Simulation summary

crystal	symmetry	case	experiment	functional	remark	result
hexagonal NiTe	-	(11-20) surface plane, 9.9 Å film	-	PET-OMat-S (machine-learned potential)	-	surface energy γ 0.50 J m-2
SnTiO<sub>4</sub>	P2<sub>1</sub>/c, no. 14	-	-	PW91	doubtful: it includes the strain energy of another functional's geometry	SnO<sub>2</sub>–TiO<sub>2</sub> mixing energy (Pa-3 endmembers as reference) 6.213 meV/atom
GaBSb<sub>2</sub>	P3m1, no. 156	(11-20) surface plane, 7.9 Å film	-	DFT-PBE	-	valence band maximum below the vacuum level 4.56 eV
GaAs	-	slab cut parallel to the (110) plane, about 10 Å thick, with N for the outermost As	-	DFT-PBE	-	work function φ 4.74 eV
In<sub>2</sub>PAs	P3m1, no. 156	(11-20) surface plane, 4.3 Å film	-	WC	doubtful: it includes the strain energy of another functional's geometry	surface energy γ 0.49 J m-2
chalcopyrite ZnGeP2	I-42d	(110) surface, 7.8 Å film	ZnGeP2 (I-42d): electron affinity 3.5 eV	hybrid DFT (HSE06)	-	electron affinity (EA) 4.39 eV
ZrHf<sub>3</sub>Si<sub>4</sub>Se<sub>2</sub>S<sub>2</sub>	Cm, no. 8	neutral point defect Se<sub>S</sub>, 48-atom cell, from the pure elements	-	DFT (r2SCAN)	-	defect formation energy 0.49 eV
AlGaSb<sub>2</sub>	P3m1, no. 156	(11-20) surface plane, 6.6 Å film	-	DFT (r2SCAN)	doubtful: it includes the strain energy of another functional's geometry	surface energy γ 0.57 J m-2
Sc2InAlN4	Pmm2	Ga substituting for Al, 1 in 4	-	DFT-PBEsol	-	substitution energy 1.91 eV
MnCo3	Pmmm	(110) surface, 6.1 Å film	-	DFT (r2SCAN)	doubtful: it includes the strain energy of another functional's geometry	surface energy γ 1.91 J m-2
GeBi<sub>2</sub>Te<sub>4</sub>	R-3m, no. 166	free-standing 2D crystal, 2 layers	-	vdW-DF-cx	-	electron affinity (EA) 4.44 eV
Ni<sub>4</sub>PtFe<sub>5</sub>	P4/mmm, no. 123	-	-	DFT-PBEsol	-	elastic tensor component C<sub>13</sub> 167.4 GPa; elastic tensor component C<sub>33</sub> 321.4 GPa; elastic tensor component C<sub>44</sub> 138.9 GPa; maximum atom-resolved spin moment 2.639 μB; polycrystalline Poisson's ratio ν (Hill average) 0.290; speed of sound (longitudinal, polycrystalline) 5.926 km s⁻¹
Ni<sub>3</sub>Pt<sub>2</sub>Co<sub>3</sub>	P4mm, no. 99	point defect Zn<sub>Co</sub> (next to 4 Co, 4 Ni and 4 Pt), 8.33% Zn	-	DFT (r2SCAN)	-	density of states within about 0.4 eV of the Fermi energy 0.913 states/eV per atom; spin polarisation of the electronic states near the Fermi level -67.80 %; total spin magnetic moment of the cell 33.32 μB; maximum atom-resolved spin moment 2.061 μB
B-Ta<sub>2</sub>O<sub>5</sub>	-	-	Ta2O5 (Pmmm): volume 12.73 Å³/atom (diffraction)	SevenNet-l3i5 (machine-learned potential)	-	mean atomic volume 12.4 Å³/atom
Sc2GaN3	P-3m1	neutral Li interstitial, under -0.5% of biaxial strain in the (0001) plane ({111} on the underlying cubic axes), 24-atom cell, from the pure elements	-	DFT-PBE	doubtful: it includes the strain energy of another functional's geometry	defect formation energy 2.82 eV
VC	P-6m2	(11-20) surface, 5.6 Å film	VC (Fm-3m): mean surface energy 1.35 J/m²	DFT-PBEsol	-	surface energy γ 2.81 J m-2
Te-I	-	(0001) surface plane, 11.9 Å film	Te (P3121): ionisation energy 4.9 eV (sum of gap and electron affinity)	DFT (LDA)	-	valence band maximum below the vacuum level 5.36 eV
GeSi<sub>5</sub>	P3m1, no. 156	neutral point defect Li<sub>i</sub>, 24-atom cell	-	DFT-PBEsol	-	calculated maximum gap around the Fermi energy 0.496 eV; calculated E<sub>LUMO</sub> − E<sub>HOMO</sub> 0.000 eV
SnSi<sub>3</sub>Ge<sub>4</sub>	Pm, no. 6	neutral point defect Ge<sub>Si</sub> (next to 1 Ge and 3 Si), 32-atom cell	-	DFT-PBE	-	average outward movement of the atoms coordinating the defect site 0.046 Å; largest atomic shift in the host crystal 0.049 Å
BiSbTe3	-	neutral Bi-on-Te antisite (next to 2 Bi and 1 Sb) in a sheet, 20-atom cell	-	PBE+D3(BJ)	-	calculated E<sub>LUMO</sub> − E<sub>HOMO</sub> 0.000 eV
Ni<sub>2</sub>Fe<sub>3</sub>	C2/m, no. 12	(110) surface plane, 3.7 Å film	-	DFT-PBE	-	density of states within about 0.2 eV of the Fermi energy 1.027 states/eV per atom; spin polarisation of the electronic states near the Fermi level -67.93 %; maximum atom-resolved spin moment 2.911 μB
LiC	Immm, no. 71	(100) surface plane, 10.9 Å film	-	HSE06@PBE	-	valence band maximum below the vacuum level 6.91 eV
MoWTaAs<sub>3</sub>	Pm, no. 6	-	-	DFT (LDA)	-	density of states within about 0.4 eV of the Fermi energy 0.464 states/eV per atom
Ni<sub>3</sub>N	P6<sub>3</sub>22, no. 182	-	-	DFT-PBEsol	doubtful: it includes the strain energy of another functional's geometry	E<sub>f</sub> -0.12 eV/atom
TaSi<sub>2</sub>C<sub>3</sub>	P3m1, no. 156	neutral point defect Ta<sub>Si</sub> (site 4 of 4), 48-atom cell, from the pure elements	-	PET-MAD-S 1.6 (machine-learned potential)	-	defect formation energy 0.57 eV
In<sub>2</sub>La<sub>6</sub>CO	P4/mmm, no. 123	-	-	DFT-PBEsol	-	density of states within about 0.4 eV of the Fermi energy 0.649 states/eV per atom
SnGe<sub>2</sub>Sb<sub>2</sub>Te<sub>6</sub>	Cm, no. 8	point defect Cu<sub>Ge</sub> (site 1 of 2), 1 in 6	-	DFT (LDA)	doubtful: it includes the strain energy of another functional's geometry	substitution energy 0.77 eV
Al<sub>3</sub>GaZn<sub>2</sub>O<sub>8</sub>	R-3m, no. 166	neutral point defect Zn<sub>Al</sub>, 28-atom cell	-	hybrid DFT (HSE06)	-	calculated maximum gap around the Fermi energy 3.798 eV; calculated E<sub>LUMO</sub> − E<sub>HOMO</sub> 0.205 eV; total spin magnetic moment of the cell 1 μB; maximum atom-resolved spin moment 0.174 μB
SnMn<sub>3</sub>	P6<sub>3</sub>/mmc, no. 194	(0001) surface plane, 8.6 Å film	-	DFT-PBE	-	average nearest-neighbor distance 2.563 Å; slab thickness between the outermost nuclei 7.072 Å; minimum nearest-neighbour distance 2.464 Å
W<sub>2</sub>TaHf<sub>3</sub>N<sub>6</sub>	P-6, no. 174	-	-	SevenNet-0 (machine-learned potential)	-	mean atomic volume 11.7 Å³/atom
Al3B5N8	Cm	neutral Al vacancy (site 1 of 3), 32-atom cell	-	hybrid DFT (HSE06)	doubtful: the moment doesn't fit the electron count, so bands are partly filled on this k-mesh	calculated maximum gap around the Fermi energy 2.369 eV; calculated E<sub>LUMO</sub> − E<sub>HOMO</sub> 0.000 eV; total spin magnetic moment of the cell 1.222 μB; maximum atom-resolved spin moment 0.596 μB
rhombohedral BN	-	free-standing 2D crystal, 4 layers	-	r2SCAN+rVV10	-	reciprocal of the direction-averaged inverse hole effective mass 1.137 mₑ